Relaxed structures from a DFT study of P on C's site in Si2CN4 (Aea2)

They can include metastable forms and reference structures, such as a clean host or a free molecule. Learned potentials proposed many of the starting structures, and made any amorphous part.

A periodic cell (C11N48PSi24, charge -2, atomic moments summing to 0.5 μB), relaxed in r2SCAN with forces of up to 0.22 eV/Å left:
84
Lattice="10.9346 0 0 5.4673 -6.963 -7.2743 5.4673 6.963 -7.2743" pbc="T T T"
C 16.417 -0.006 -14.289
N 13.798 -1.22 -11.865
N 19.312 -1.205 -11.88
C 13.629 -0.026 -11.892
C 19.174 -0.007 -11.899
N 13.472 1.17 -11.847
N 19.01 1.186 -11.839
Si 13.208 -4.301 -9.653
Si 7.68 -4.097 -9.693
Si 10.461 -2.838 -9.69
Si 15.855 -2.806 -9.708
Si 11.468 2.832 -9.71
Si 16.967 2.797 -9.71
Si 8.741 4.177 -9.702
Si 14.21 4.199 -9.68
N 16.102 -1.156 -9.484
C 10.954 -0.003 -9.475
C 16.456 -0.009 -9.502
N 16.819 1.137 -9.464
N 11.054 1.2 -9.465
N 10.849 -1.205 -9.421
N 17.133 -3.664 -8.96
N 14.357 -3.158 -8.954
N 12.973 3.172 -8.964
N 15.696 3.622 -8.963
N 11.653 -3.832 -8.945
N 8.927 -3.159 -8.95
N 7.53 3.219 -8.949
N 10.25 3.798 -8.948
Si 11.494 -4.161 -7.272
Si 5.909 -4.126 -7.296
Si 8.727 -2.842 -7.267
Si 14.204 -2.805 -7.283
Si 7.677 2.828 -7.279
Si 13.141 2.817 -7.295
Si 10.412 4.141 -7.269
Si 15.881 4.159 -7.317
N 16.126 -5.578 -7.144
C 8.221 -0.006 -7.06
C 13.574 -0.021 -7.07
N 8.102 1.194 -7.068
N 13.457 1.176 -7.063
N 16.177 5.753 -7.139
N 8.344 -1.207 -7.002
N 13.663 -1.22 -7.015
N 10.784 5.763 -6.995
N 11.094 -5.774 -6.95
N 7.492 -3.818 -6.547
N 13.011 -3.807 -6.522
N 10.259 -3.188 -6.53
N 15.749 -2.973 -6.53
N 6.174 3.165 -6.527
N 11.629 3.175 -6.524
N 14.378 3.708 -6.521
N 8.902 3.776 -6.519
Si 7.659 -4.153 -4.864
Si 13.163 -4.157 -4.853
Si 6.031 2.817 -4.852
Si 14.242 4.131 -4.872
Si 4.942 -2.767 -4.84
Si 10.399 -2.838 -4.846
Si 11.488 2.816 -4.846
Si 8.725 4.114 -4.836
N 10.801 -1.208 -4.601
C 10.96 -0.014 -4.616
N 5.582 1.206 -4.628
N 11.131 1.181 -4.596
C 5.447 0.015 -4.539
N 5.275 -1.171 -4.399
N 6.148 -3.775 -4.113
N 11.638 -3.803 -4.114
N 3.426 -3.168 -4.1
N 8.886 -3.192 -4.109
N 7.546 3.112 -4.08
N 13.008 3.182 -4.106
N 4.815 3.789 -4.094
N 10.26 3.782 -4.111
N 2.918 -1.152 -2.187
C 2.736 0.04 -2.186
N 8.388 -1.189 -2.128
N 8.107 1.111 -2.064
N 2.578 1.234 -2.138
C 8.725 0.009 -1.745
P 10.43 0.081 -0.731
